First-principles data

Q: What does HSEsol+SOC give for Al₂CuNi (Cmme)?
A: The calculated E_gap is 0.00 eV.

Task: estimate the SevenNet-l3i5 (machine-learned potential) result for Ti₂NbO₆ (P312).
Answer: formation energy per atom -2.76 eV per atom

Q: What does PBEsol+DMFT give for NiCr₃N (P4̄m2) (lattice fixed to that of Cr₃PtN)?
A: The calculated E_gap is 0.00 eV.

Q: What does HSE06 hybrid DFT give for ordered Cd₀.₆Zn₀.₄Te₀.₈Se₀.₂ (Cm) (under an applied pressure of 1.5 GPa)?
A: The V/N is 30.3 Å³/atom.

Task: estimate the WC result for SnIn₄Se₈ (R3m).
Answer: density of states N(E) averaged over approximately EF ± 0.4 eV 0.411 states/eV per atom

In the lab, SnCoMn2 (F-43m) at ambient pressure shows a saturation moment per atom of 0.745 μB (polycrystal, 5 K, SQUID).
Q: What does DFT-LDA give for SnCoMn₂ (F4̄3m) (under an applied pressure of 15 GPa)?
A: The magnetic moment per atom is 0.75 Bohr magnetons per atom.

Task: estimate the OFR2 result for BiTe (P6₃/mmc).
Answer: calculated E_gap 0.00 eV

Q: What does GGA-PBEsol give for Zn₂Zr (Fd3̄m) (lattice fixed to that of ZrCo₂)?
A: The density of states N(E) averaged over approximately EF ± 0.2 eV is 0.993 states/eV per atom.

Q: What does GGA-PBEsol give for ordered Sn₀.₁Ge₀.₃Si₀.₆ (I4̄m2)?
A: The formation energy per atom is 0.06 eV per atom.

Q: What does r2SCAN meta-GGA give for SnHgAg₂S₂Se₂ (Amm2)?
A: The strong optical absorption onset E_onset at 10 μm⁻¹ is 1.582 eV, the 589 nm reflectivity is 26.20 %, the 589 nm refractive index is 2.830, the 193 nm refractive index is 2.142 and the k (193 nm) is 1.593.

Task: estimate the MACE-MPA-0 (machine-learned potential) result for Mg2LaSmCu4 (P-6m2) (-0.5% uniaxial strain along [0001]).
Answer: V/N 20.5 Å³/atom

Q: What does DFT-LDA give for Pt2Si (P-62m)?
A: The density of states N(E) averaged over approximately EF ± 0.2 eV is 0.213 states/eV per atom.

Q: What does EAM (force field) give for FePtPdNi (Pmm2)?
A: The K0 is 198 GPa.

Task: estimate the HSE06 hybrid DFT result for SrB₂PbO₆ (R3̄) (+3% (0001) biaxial strain, out-of-plane dimension fixed).
Answer: calculated minimum direct energy gap 3.954 eV, strain energy Es 18.71 meV/atom and average in-plane stress (σxx + σyy)/2 (tensile > 0) 7.789 GPa

Task: estimate the r2SCAN meta-GGA result for ordered Hf₀.₇₅Zr₀.₂₅O₂ (P4̄m2) (-1% (001) biaxial strain).
Answer: average in-plane stress (σxx + σyy)/2 (tensile > 0) -6.380 GPa

Q: What does r2SCAN meta-GGA give for Ir2AgRu4 (Imm2) (at 4 GPa)?
A: The density of states N(E) averaged over approximately EF ± 0.2 eV is 0.942 states/eV per atom.

Task: estimate the r2SCAN meta-GGA result for AuPd₆Fe₂ (Fmmm) (ferromagnetic (010) sheets with alternating magnetization).
Answer: magnetic moment per atom 0.00 Bohr magnetons per atom

Q: What does HSE06 hybrid DFT give for V₄O₅ (I4/m) (lattice fixed to that of Ti₄O₅)?
A: The highest spin moment of any atom is 2.263 Bohr magnetons.

Q: What does HSE06 hybrid DFT give for CuPt₄U (F4̄3m) (remark: doubtful: it includes the strain energy of another functional's geometry)?
A: The formation energy per atom is -0.55 eV per atom.

Task: estimate the HSE06+D3(BJ) result for C₉H₅N (P1̄) (-1.5% (010) biaxial strain) (remark: doubtful).
Answer: average electron effective mass 1.28 mₑ

Q: What does BEEF-vdW give for Al₃Cd₄AgBa₂ (P4̄m2) (lattice fixed to that of Ba₂AgIn₄Al₃) (remark: doubtful)?
A: The density of states N(E) averaged over approximately EF ± 0.2 eV is 0.645 states/eV per atom.

Q: What does r2SCANh give for InAuS₂ (P4₂/m) (-0.5% (001) biaxial strain)?
A: The calculated minimum direct energy gap is 4.111 eV.

Q: What does OFR2 give for Sn₂MoS₄Se₂ (C2/m)?
A: The magnetic moment per atom is 0.20 Bohr magnetons per atom.

Task: estimate the vdW-DF3-opt1 result for PdTiGe (Pnma).
Answer: density of states N(E) averaged over approximately EF ± 0.4 eV 0.489 states/eV per atom